stannite Cu2CdSiTe4 (I-42m), As substituting for Te, 1 in 16 by HSE06 -> theoretical largest gap near EF 1.138 eV, theoretical E_gap (HOMO-LUMO) 0.000 eV
Ga4N3P (I-42m), point defect V_N^{0} (site 2 of 2), 32-atom supercell by HSE06 (remark: doubtful: the moment doesn't fit the electron count, so bands are partly filled on this k-mesh) -> theoretical largest gap near EF 0.288 eV, theoretical E_gap (HOMO-LUMO) 0.000 eV, total magnetic moment per cell 0.750 Bohr magnetons, maximum spin magnetic moment on a single atom 0.066 Bohr magnetons
ordered Hg0.25Zn0.75S0.75Te0.25 (P3m1), point defect I_Te, 1 out of 4 by HSE06 -> theoretical largest gap near EF 1.094 eV, theoretical E_gap (HOMO-LUMO) 0.000 eV
SrO2 (Cmcm), point defect In_Sr, 1 out of 12 by HSE06 -> theoretical largest gap near EF 1.448 eV, theoretical E_gap (HOMO-LUMO) 1.448 eV, total magnetic moment per cell 1 Bohr magnetons, maximum spin magnetic moment on a single atom 0.323 Bohr magnetons
ordered GaTe0.125Se0.625S0.25 (P1) by HSE06+D3(BJ) -> theoretical largest gap near EF 1.385 eV, theoretical E_gap (HOMO-LUMO) 1.385 eV
SrLaAgS2Te (Cmcm), point defect Bi_Te, Bi doping level: 25% by HSE06 (remark: doubtful: a missing or small moment may come from starting with too little spin, or none) -> theoretical largest gap near EF 0.735 eV, total magnetic moment per cell 0.000 Bohr magnetons, maximum spin magnetic moment on a single atom 0.000 Bohr magnetons
MgCuVO4 (Cmcm) by TASK -> theoretical largest gap near EF 1.441 eV, theoretical E_gap (HOMO-LUMO) 1.441 eV
orthorhombic CuGeO3 (Pmma), Se substituting for Ge, 25% Se by HSE06 (remark: not the ground state) -> theoretical largest gap near EF 3.026 eV, theoretical E_gap (HOMO-LUMO) 3.026 eV, total magnetic moment per cell 4 Bohr magnetons, maximum spin magnetic moment on a single atom 0.791 Bohr magnetons [observed: undoped CuGeO3 (Pmma): optical gap = 3.5 eV (roughly, at an unstated temperature, from the absorption edge)]
Ga3NP2 (I-4m2), point defect N_P^{0}, 30-atom supercell by WC -> theoretical largest gap near EF 0.270 eV, theoretical E_gap (HOMO-LUMO) 0.270 eV
K2LiAs (Cmcm) by HSE06 -> theoretical largest gap near EF 1.270 eV, theoretical E_gap (HOMO-LUMO) 1.270 eV
ZrGe2N4 (Cc) by r²SCAN -> theoretical largest gap near EF 1.872 eV, theoretical E_gap (HOMO-LUMO) 1.872 eV
ordered GeS0.125Se0.75Te0.125 (P1) by HSE06 -> theoretical largest gap near EF 0.369 eV, theoretical E_gap (HOMO-LUMO) 0.369 eV